Calculated properties

In2AlSb3 [Cmc21], Mg substituting for Al, 1 in 4
functional: PBEsol
substitution energy E_sub: -0.66 eV

Sc3Hf3MnTe2 [P-62m]
functional: rVV10
remark: doubtful: the result may have an error that comes from the set-up or the analysis
MCA energy (positive for easy-axis anisotropy): 0.020 meV per atom
E_MCA/V (easy axis positive): 0.146 MJ/m³

L21 ErCu2In
functional: MACE-MPA-0 (machine-learned potential)
atomic volume: 18.3 Å³ per atom
measured: volume = 17.58 Å³/atom (diffraction)

Ti2GeO6 [P4_2/mnm, #136], (001) surface, 4.4 Å film
functional: SevenNet-0+D3(BJ) (machine-learned potential)
specific surface energy: 2.29 J/m^2

Ba3Co4Ge4 [I-43m, #217], Va_Ba^{0}, 33-atom cell, from the pure elements
functional: r²SCAN
remark: doubtful: a missing or small moment may come from starting with too little spin, or none
defect formation enthalpy ΔH_f: 2.29 eV

PbSn2S2Se [Cmc2_1, #36], (001) surface, 8.8 Å film
functional: LDA
calculated band gap: 0.95 eV

Sc3CoZn2 [P4/mmm, #123]
functional: HSE06
net spin moment: 0.06 μB per atom

Pd3Te3Se [Cm]
functional: r²SCAN
density of states within about 0.4 eV of the Fermi energy: 0.494 states/eV per atom
G_Hill: 24.41 GPa
modulus of elasticity (Hill average): 66.00 GPa
ΔE_mix vs. C2/m Pd3Te4 and C2/m Pd3Se4: 9.102 meV per atom
VRH Poisson's ratio: 0.352
longitudinal wave velocity of the polycrystalline aggregate: 3.614 km s⁻¹

TaMo3 [P4/nmm, #129], Zr_Ta, 1 in 8
functional: BEEF-vdW
density of states within about 0.4 eV of the Fermi energy: 0.497 states/eV per atom

Zr7In [Fm-3m, #225]
functional: HSE06
density of states within about 0.4 eV of the Fermi energy: 1.051 states/eV per atom

CsRbTl2I4 [P2/m, #10], Cs_Rb^{0}, 32-atom cell, from the pure elements
functional: r2SCAN+rVV10
defect formation enthalpy ΔH_f: -0.10 eV

V2Al3 [P4/m, #83]
functional: HISS
density of states within about 0.2 eV of the Fermi energy: 0.379 states/eV per atom

NaLaTl2I6 [R3, #146], Li_Na, 1 in 4
functional: HSE06
substitution energy E_sub: 0.30 eV

TaRh [P4/nmm, #129]
functional: PBEsol
remark: without LO-TO splitting
top zone-centre optical mode: 200 cm-1

Ta3Mo5 [P4/mmm, #123]
functional: BEEF-vdW
density of states within about 0.4 eV of the Fermi energy: 0.595 states/eV per atom

U3ReO12 [Im-3m]
functional: r²SCAN
remark: doubtful
density of states within about 0.4 eV of the Fermi energy: 0.365 states/eV per atom
spin polarization near E_F: 71.74 %

Ta2InSe2S2 [Cm], neutral Se vacancy, 35-atom cell, from the pure elements
functional: PBEsol
defect formation enthalpy ΔH_f: 3.24 eV

H2FePO5 [C2/c, #15]
functional: r²SCAN
remark: not the ground state
maximum local spin moment: 4.067 Bohr magnetons

Mg3Lu2ScN3O3 [C2/m, #12]
functional: PBEsol
average electron effective mass: 0.18 mₑ

La2RuIr3 [P6_3/mmc, #194], (10-10) surface, 4.7 Å film
functional: r²SCAN
WF: 2.58 eV

RuPt2O6 [P-31m, #162]
functional: r2SCAN+rVV10
density of states within about 0.4 eV of the Fermi energy: 0.302 states/eV per atom
spin polarization near E_F: -90.85 %
maximum local spin moment: 1.224 Bohr magnetons

Sc2PtSn [P2_1/m, #11], (010) surface, 4.4 Å film
functional: PBEsol
density of states within about 0.2 eV of the Fermi energy: 0.706 states/eV per atom

low-pressure Mg3BN3, Sr_Mg (3-fold site), 1 in 24
functional: r²SCAN
a: 3.594 Å
c: 15.97 Å
avg. dopant–NN distance (3 neighbors): 2.299 Å
atomic volume change ΔΩ/Ω_0: 3.174 %

WRu2Ga [P4/mmm, #123]
functional: TM
calculated band gap: 0.00 eV

TaZn3 [P63/mmc]
functional: PBEsol
density of states within about 0.4 eV of the Fermi energy: 0.361 states/eV per atom
G_Hill: 77.98 GPa
modulus of elasticity (Hill average): 198.8 GPa
c11: 261.5 GPa
c12: 107.7 GPa
c13: 77.34 GPa

HfSn7B4N4 [Cm, #8]
functional: AM05
density of states within about 0.4 eV of the Fermi energy: 0.268 states/eV per atom

Mg5S4Se [I4/mmm]
functional: PBEsol
atomic volume: 17.9 Å³ per atom

Ga2In2P3As [Cmm2, #35]
functional: r²SCAN
calculated band gap: 1.03 eV

WSSe [Pnnm, #58], 2D sheet, 2 layers
functional: sX-LDA
calculated band gap: 1.64 eV
measured: WSSe (P3m1): optical gap = 1.89 eV (film, 1 layer, 4 K, reflectance contrast and photoluminescence)

Y3PdAg2 [P4/mmm, #123], (110) surface, 7.5 Å film
functional: vdW-DF3-opt2
remark: doubtful: it includes the strain energy of another functional's geometry
specific surface energy: 1.19 J/m^2

GeClBr [Pmn21], Au substituting for Ge, 1 in 8
functional: rev-vdW-DF2
remark: doubtful
total spin magnetic moment of the cell: 0.480 Bohr magnetons
maximum local spin moment: 0.171 Bohr magnetons

GeSiO4 [Pc, #7], Si_Ge^{0}, 24-atom cell
functional: r²SCAN
average nearest-neighbor outward relaxation at the defect site: -0.126 Å
greatest distance moved by any host atom: 0.166 Å